Within r2SCAN+rVV10, a neutral vacant selenium site (Va(Se)) in IrAsSe (P213) (in the selenium-rich limit) is found to have a defect formation energy of 4.4 eV. Within r²SCAN, Ca2AlTaO6 (P21/c) is found to have a volume of 11 Å³ per atom. ordered Cd0.2Zn0.8Te (P3m1) was studied in r²SCAN, where its electronic permittivity by r2SCAN equals 7.62. Be3Co (I4/mmm) was studied in r²SCAN, where its energy of formation equals -0.2 eV per atom. Within DD-r2SCANH with spin-orbit coupling, cubic Na3PSe4 (I-43m) is found to have a computed band gap of 2.6 eV. Within r²SCAN, BaLaTe4 (Pmma) is found to have a density of 6.28 g/cm³, an energy above competing phases of 66 meV/atom, a cohesive energy of 3.97 eV/atom and a states at Fermi level of 0.40 per eV per atom. Within r²SCAN, WNi8 (I4/mmm) is found to have a density of 11.01 g/cm³, an energy above competing phases of 19 meV/atom, a cohesive energy of 5.04 eV/atom and a states at Fermi level of 1.01 per eV per atom. Ga2Si2O7 (P21/c) was studied in r2SCAN+rVV10, where its volume equals 11 Å³ per atom. Within r2SCAN+rVV10, Li2KPSe4 (I-42m) is found to have a computed least direct gap of 1.70 eV. La3Si2O (P-1) was studied in r2SCAN+rVV10, where its density equals 5.36 g/cm³, its energy above competing phases equals 66 meV/atom, its cohesive energy equals 5.74 eV/atom and its states at Fermi level equals 0.45 per eV per atom. Ti7Zr5O24 (Pc) was studied in r2SCAN+rVV10, where its volume equals 11 Å³ per atom. A neutral vacant oxygen site (Va(O)) in orthorhombic HfCaO3 (Pnma) (in the oxygen-rich limit) was studied in GGA-PBEsol, where its defect formation energy equals 6.8 eV. Within r²SCAN, the (111) facet of Nb5Si3 (I4/mcm) is found to have a work function of 4.1 eV. Within HSE06, SnSr2O4 (Cmce) is found to have a computed band gap of 4.7 eV. Experiment gives it an optical gap of 4.6 eV (roughly, at an unstated temperature, by optical absorption). Within r²SCAN, the (001) facet of Nb4BaO6 (P4/mmm) is found to have an adsorption energy of F by r2SCAN of -1.947 eV. Indium dissolved at low concentration in Hf4N3 (R3m) was studied in GGA-PBEsol, where its heat of solution of In on Hf's site equals 1.68 eV, its heat of solution of In on Hf's site at saturation equals 2.15 eV and its change of volume by one atom of In on Hf's site equals 2.4 Å³. Within r²SCAN, Al2AgNaSe4 (I-4) is found to have a density of 4.09 g/cm³, an energy above competing phases of 9 meV/atom and a cohesive energy of 3.64 eV/atom. Within r²SCAN, Pt10Mg5Si16 (F-43m) is found to have a shear modulus of 69 GPa and a Young's modulus of 179 GPa. Bi2W2O9 (Pbcn) was studied in r²SCAN, where its density equals 8.73 g/cm³, its energy above competing phases equals -4 meV/atom and its cohesive energy equals 5.54 eV/atom. Within r²SCAN, the (11-20) facet of TaScN2 (P63/mmc) (remark: on (11−20), with the saddle 1.18 eV below the gas) is found to have a barrier to splitting gaseous H2O in r2SCAN of 0.00 eV. Within r²SCAN, the (001) surface of Cu3GeSe4 (I-42m) is found to have a work function of 5.5 eV. Within r²SCAN, BaCu4P2 (R-3m) is found to have a bulk modulus of 94 GPa. Within LDA, Ca4PdCu3 (Pmm2) is found to have a bulk modulus of 50 GPa. GaSrAsO (Cmcm) was studied in HSE06, where its computed least direct gap equals 1.27 eV.